- Sn$_{2}$Pb$_{3}$MgSe$_{6}$ (P3m1, No. 156): r²SCAN E$_{f}$ -0.69 eV atom⁻¹
- ordered Mg$_{0.25}$Zn$_{0.75}$O (P$\bar{4}$m2, No. 115): r²SCAN calculated band gap 1.71 eV; vs lab value: Mg0.25Zn0.75O (alloy, wurtzite, P63mc): band gap = 3.8 eV (film, 300 K, optical absorption)
- HfLi$_{2}$Br$_{6}$ (P$\bar{3}$1m, No. 162): PET-OMAD-S+D3(BJ) (machine-learned potential) lowest zone-centre optic mode frequency (negative when imaginary) 61.27 cm-1
- CaLaNi2Si4 (Amm2), +3% biaxial strain in the (100) plane: HSE near-Fermi-level density of states (DOS, window half-width ≈ 0.2 eV) 0.322 states/eV per atom, strain energy E$_{s}$ 18.63 meV atom⁻¹, ⟨σ$_{∥}$⟩ (tension positive) 5.282 GPa
- TiMg$_{2}$O$_{4}$ (Pbam, No. 55): GGA-PBEsol V/N 10.2 A^3/atom
- ordered CaCd$_{0.5}$Zn$_{0.5}$SeS (C2, No. 5): DSH calculated band gap 3.54 eV
- GaNbO4 (C2/m), -0.75% biaxial strain in the (001) plane: r²SCAN strain energy E$_{s}$ 1.614 meV atom⁻¹, ⟨σ$_{∥}$⟩ (tension positive) -2.705 GPa
- ZnHgCdBeS$_{4}$ (Pm, No. 6): GGA-PBEsol V/N 20.4 A^3/atom
- GaMn$_{2}$Ge (Fm$\bar{3}$m, No. 225): PET-OMat-S (machine-learned potential) elastic modulus C$_{11}$ 100.7 GPa, elastic modulus C$_{12}$ 149.2 GPa, elastic modulus C$_{44}$ 18.18 GPa
- IrLuSi$_{3}$ (I4mm, No. 107): PBEsol+U+SOC near-Fermi-level density of states (DOS, window half-width ≈ 0.2 eV) 0.260 states/eV per atom
- CdSnTe2 (R-3m): DFT-LDA near-Fermi-level density of states (DOS, window half-width ≈ 0.2 eV) 0.284 states/eV per atom, average band velocity magnitude at E$_{F}$ 6.030 10⁵ m/s
- MgTe (P4/nmm, No. 129): HSE06+D3 cell length a 4.734 Å, calculated density 4.037 g/cm^3, nearest-neighbor distance averaged over all atoms 2.820 Å; vs lab value: MgTe (wurtzite, P63mc): density = 3.85 g/cm³